Simulation summary

monoclinic C2H3CuN4 (P21/c, no. 14) was studied in r²SCAN+rVV10, where its volume equals 9.2 Å³/atom. When C2H3CuN4 (P21/c) is measured, the volume is 10.10 Å³/atom (293 K, diffraction).
orthorhombic Y2SrGeN4 (Cmcm, no. 63) was studied in r2SCAN, where its volume equals 14.8 Å³/atom.
tetragonal TaZr2HfN (P4/mmm, no. 123) was studied in r2SCAN, where its volume equals 17.9 Å³/atom.
Within r2SCAN, orthorhombic Sc3TeSe2 (Immm, no. 71) is found to have a volume of 22.1 Å³/atom.
monoclinic MoEu2Ba3O9 (C2/m, no. 12) was studied in r2SCAN, where its volume equals 16.0 Å³/atom.
orthorhombic rubidium polyphosphate (Pnma, no. 62) was studied in r2SCAN, where its volume equals 17.7 Å³/atom. When RbPO3 (P21/c) is measured, the volume is 16.50 Å³/atom (diffraction).
Within r²SCAN+U, orthorhombic MoLiSb2O8 (Cmmm, no. 65) is found to have a volume of 11.3 Å³/atom.
Within r2SCAN, orthorhombic monocalcium silicate (Imma, no. 74) is found to have a volume of 9.1 Å³/atom. In experiments on CaSiO3 (P-1), the volume is 13.36 Å³/atom (diffraction).
orthorhombic Ti3GeO (Cmcm, no. 63) was studied in r2SCAN, where its volume equals 13.3 Å³/atom.
monoclinic AuPd3Co (Cm, no. 8) was studied in r2SCAN, where its volume equals 14.9 Å³/atom.
Within r2SCAN, tetragonal AlAu2EuSi (P4/nmm, no. 129) is found to have a volume of 19.8 Å³/atom.
Within r²SCAN+rVV10, orthorhombic BiGaSr (Pnma, no. 62) is found to have a volume of 31.7 Å³/atom.
MgPd2In (Fm-3m) was studied in r2SCAN, where its volume equals 16.6 Å³/atom.
orthorhombic TiZrSc14 (Amm2, no. 38) was studied in r2SCAN, where its volume equals 24.3 Å³/atom.
La3RhSn (Amm2) was studied in r2SCAN, where its volume equals 30.8 Å³/atom.
Within r²SCAN+rVV10, trigonal Pd2SrBaAs2 (P-3m1, no. 164) is found to have a volume of 24.6 Å³/atom.